Compound	Symmetry	System	measured	Method	Remark	Result
tetraindium triselenide(110) surface	Pnnm, No. 58	9.3 Å thin film	-	PET-OMat-S+D3(BJ) (machine-learned potential)	-	surface energy 0.49 J/m^2
α-GeSe	Pnma	-	smallest direct gap = 1.21 eV (orthorhombic layered, 300 K, photoreflectance)	PBE0@PBE	-	calculated direct gap Eg,dir 2.075 eV
GeSi9C4	Cm	neutral C vacancy (site 4 of 4), 42-atom cell	-	r²SCAN	-	density of states N(E) averaged over approximately EF ± 0.4 eV 0.161 states/eV per atom
magnesium zinc oxide Mg₃Zn₂O₅	C2/m, No. 12	-	-	PBEsol	without LO-TO splitting	highest optical phonon frequency at Γ 551 cm^-1
SnSi₂C₃(100) surface	Imm2, No. 44	9.7 Å thin film	-	PBE	-	average nearest-neighbor distance 1.897 Å; geometric slab thickness excluding atomic radii 8.268 Å; shortest interatomic distance 1.783 Å
AlCu intermetallic	P6̄m2, No. 187	(112̄0) slab, 5.6 Å thin film	-	EAM (force field)	-	surface energy 1.45 J/m^2
Ga4AlSb5	Cm	neutral Sb vacancy (site 3 of 5), 30-atom cell	-	PBEsol+D3	doubtful	total spin moment per cell 0.332 Bohr magnetons; largest local magnetic moment (spin contribution) 0.056 Bohr magnetons
aluminium oxide(100) surface	Pbcn, No. 60	7.1 Å thin film	-	r²SCAN	-	IP 6.39 eV
Pt2Pd2Te7S	P3m1	far pair	-	PBEsol	-	a-axis lattice constant 7.969 Å; lattice constant c 10.17 Å; shortest S–S distance 5.031 Å
PbHfNP	R3m, No. 160	nanosheet, layer count 2	-	PBEsol	-	calculated VBM–CBM gap 0.00 eV
strontium zinc sulfide Sr₂ZnS₃	Pnma, No. 62	-	a = 8.458, b = 4.069, c = 16.401 Å (powder, on the paper's own axes)	PBE	-	a-axis lattice constant 8.536 Å; cell length b 4.094 Å; lattice constant c 16.51 Å; volumetric mass density 3.878 g cm⁻³; average nearest-neighbor distance 2.572 Å; average distance between Sr and its 7 nearest neighbours 3.086 Å
IrCuAl₄ intermetallic	R3̄m, No. 166	-	-	PBE	-	minimum optical phonon frequency ω_min at the Γ point (imaginary modes negative) 88.37 cm^-1